| compound | symmetry | system | functional | result | experiment |
|---|---|---|---|---|---|
| Zr$_{32}$BC$_{24}$N$_7$ | P4/mmm | - | r²SCAN | enthalpy of formation -1.24 eV atom⁻¹ | - |
| Pb$_3$BiTe$_4$ | Pm-3m | - | r²SCAN+rVV10 | crystallographic density D$_x$ 8.14 g/cm³; decomposition energy (negative if stable) 54 meV/atom; atomization energy per atom 3.08 eV atom⁻¹; density of states at the Fermi level 0.39 per eV per atom | - |
| Ba4LaAsS4 | I4/m | - | HSE06+D3 | calculated lowest direct bandgap 1.41 eV; calculated E$_g$^SOC 1.39 eV; crystallographic density D$_x$ 4.82 g/cm³; decomposition energy (negative if stable) 62 meV/atom | - |
| AcGe$_2$ | P6/mmm | (10-10)-oriented surface | r²SCAN+rVV10 | surface energy per unit area 0.84 J/m² | - |
| Y$_6$Mg$_3$O$_2$N$_2$Se$_6$F$_2$ | P-1 | (1-22)-oriented surface | r²SCAN+rVV10 | surface energy per unit area 0.75 J/m² | - |
| BaSn$_2$Bi | P4/mmm | (210)-oriented surface | r²SCAN+rVV10 | surface energy per unit area 0.43 J/m² | - |
| SrSO4 | Cmcm | (001) surface | r²SCAN | surface energy per unit area 0.37 J/m² | - |
| gamma-CuTi-type TiAg | - | - | r²SCAN | atomic volume 17.1 Å^3/atom | TiAg (P4/mmm): volume = 17.17 Å³/atom (diffraction) |
| Zn$_3$BeTe$_4$ | P6$_3$mc | hydrogen in an interstitial position (H$_{\mathrm{i}}$) | r²SCAN+rVV10, against HSE06's band edges | donor transition level below the conduction band minimum 1.87 eV; acceptor level position above E$_v$ 0.75 eV; deepest defect energy level (above the VBM or below the CBM, whichever is closer) 0.75 eV; formation energy of H_i⁺ at the VBM 1.43 eV | - |
| Au$_2$Sn$_3$ | P6$_3$/mmc | (10-10)-oriented surface, slab: large | RPBE | RPBE ΔE$_{ads}$(*H) 0.44 eV; RPBE ΔE$_{ads}$(*O) 0.98 eV; DFT-RPBE ΔΔE_ads(H − O) -0.55 eV | - |
| Pt$_2$PbSb | Pmmn | - | PBEsol | crystallographic density D$_x$ 14.06 g/cm³; density of states at the Fermi level 0.46 per eV per atom | - |
| AuReN2 | P-6m2 | - | r²SCAN | atomic volume 11.7 Å^3/atom | - |
| Mg$_2$AlB$_5$ | R-3m | (0001)-oriented surface | r²SCAN | surface energy per unit area 1.22 J/m² | - |
| CdInO(OH)$_2$F | Cm | - | r²SCAN+rVV10 | magnetic moment 0.00 μB per atom | - |
| ordered Mg$_{0.8}$Hg$_{0.2}$S | I-4 | sulfur-site phosphorus (P$_{\mathrm{S}}$) | the study of a defect (r²SCAN, against HSE06's band edges) | ΔH$_f$ of the defect at E$_F$ = E$_{VBM}$ + E$_g$/2 in its most favorable growth limit 2.67 eV | - |
| Y$_3$Ga$_4$IrO$_{12}$ | Ia-3 | - | HSE06 | calculated lowest direct bandgap 3.13 eV; calculated E$_g$^SOC 2.86 eV | - |